Simulation summary

At the rev-vdW-DF2 level, a RuCoNiGe6(110) slab (Imm2, orthorhombic) (6.6 Å thin film) shows a work function of 4.5 eV.
At the PBEsol level, a (001) film of CaSi (about 10 Å thick, with Ba for the outermost Ca) shows a work function of 2.2 eV.
According to r2SCAN, a two-dimensional structure of VSnS4 (P2/m, monoclinic) (3L) (remark: doubtful) has a work function of 6.3 eV.
According to PBEsol, a (110) slab of CoGe (cobalt monogermanide) (Pm-3m, cubic) (8.2 Å thin film) has a work function of 4.7 eV.
At the PBEsol level, a Mn2CoNi(110) slab (P4/mmm, tetragonal) (6.1 Å thin film) shows a work function of 4.7 eV.
According to PBE, a RhCo(10-10) slab (R-3m, rhombohedral) (4.6 Å thin film) has a work function of 4.7 eV.
At the PBEsol level, a sheet of Zr2Sn2S4Te3Se shows a work function of 5.5 eV.
According to r2SCAN, a (110)-oriented film of Mo (molybdenum) (~9 Å thick, outermost Mo replaced by Ta) has a work function of 4.9 eV.
According to PBEsol, an omega-zirconium(0001) slab (P6/mmm, hexagonal) (11.4 Å thin film) has a work function of 3.4 eV. Experimentally, Zr (α, P63/mmc) has a work function of 4.05 eV.
According to PBEsol, the point defect Sn_{In} in a sheet of InSe (indium monoselenide) (on 1 of 16 sublattice sites) has a work function of 4.4 eV.
At the PBE level, a RuRh(11-20) slab (R-3m, rhombohedral) (6.7 Å thin film) shows a work function of 4.2 eV.
According to PBEsol, a L21 Ni2MnSn(110) slab (6.3 Å thin film) has a work function of 4.6 eV.
At the PBEsol level, a Pt2Mo-type VNi2(001) slab (15.0 Å thin film) shows a work function of 5.0 eV.
According to PBE, a TiVSi4(010) slab (Amm2, orthorhombic) (7.0 Å thin film) has a work function of 4.5 eV.
According to LDA, a MgY2C2(11-20) slab (P-6m2, hexagonal) (3.7 Å thin film) has a work function of 3.2 eV.
According to PBEsol, a (0001)-oriented film of Zr3CN (~10 Å thick, outermost C replaced by Si) has a work function of 5.1 eV.
At the PBEsol level, a HfPdSi(001) slab (Pnma, orthorhombic) (15.0 Å thin film) shows a work function of 3.9 eV.
At the LDA level, a (111) slab of Fe (iron) (Fm-3m, cubic) (7.9 Å thin film) (remark: doubtful) shows a work function of 5.3 eV. Experiment gives Fe (Im-3m) a work function of 4.3 eV (single crystal, (111) face).
According to LDA, a TaNbSe8(100) slab (P422, tetragonal) (12.0 Å thin film) has a work function of 5.5 eV.
At the PBEsol level, a Pd4Co2Si3(010) slab (Amm2, orthorhombic) (15.5 Å thin film) shows a work function of 4.9 eV.
According to PBEsol, a (111)-oriented film of Au (gold) (~12 Å thick, outermost Au replaced by Pd) has a work function of 5.3 eV.
At the PBE level, a TiNbGe4(110) slab (F222, orthorhombic) (4.3 Å thin film) shows a work function of 4.5 eV.
At the PBE level, a VTaC2(110) slab (P4/mmm, tetragonal) (8.7 Å thin film) shows a work function of 3.8 eV.
At the PBE level, a two-dimensional structure of NbSeTe (P6_3mc, hexagonal) (2L) (remark: doubtful) shows a work function of 5.2 eV.
At the PBE+D3(BJ) level, a sheet of Hf2TiSe6 (C2/m) (1 layer) (remark: doubtful) shows a work function of 5.2 eV.
According to r2SCAN, a WGeSi(100) slab (I4mm, tetragonal) (9.8 Å thin film) has a work function of 4.9 eV.
According to PBEsol, a BaMn2Sb2(101) slab (I4/mmm, tetragonal) (4.2 Å thin film) (remark: not the ground state) has a work function of 4.1 eV.
At the PW91 level, the (100) surface of RuAuGe2 (Pmn21) (3.7 Å film) shows a work function of 4.5 eV.
At the PBE level, an orthorhombic platinum silicide(010) slab (Pnma, orthorhombic) (7.2 Å thin film) shows a work function of 4.9 eV. In the lab, PtSi (Pnma) shows a work function of 4.97 eV.
According to PBEsol, the (11-20) surface of CoNiGeSi3 (R3m) (7.7 Å film) has a work function of 5.0 eV.
At the PBEsol level, a ZrTiSi4(010) slab (Amm2, orthorhombic) (5.4 Å thin film) shows a work function of 4.4 eV.
According to LDA, a two-dimensional structure of MoSe2 (molybdenum diselenide) (P2_1/m, monoclinic) (4L) has a work function of 5.4 eV. When MoSe2 (hexagonal monolayer, P63/mmc) is measured, the work function is 4.27 eV (monolayer, 300 K, UPS secondary electron onset).